crystal  symmetry  case  theory  remark  ω_max(Γ) [cm^-1]  observed
Ca5Au2O8  I4/mmm, #139  -  MACE-MPA-0 (machine-learned potential)  without LO-TO splitting  595  -
zincblende HgS  -  +1% biaxial strain in the (001) plane  optPBE-vdW  without LO-TO splitting  151  HgS (F-43m): highest zone-centre phonon 177 cm⁻¹ (film, optical spectra)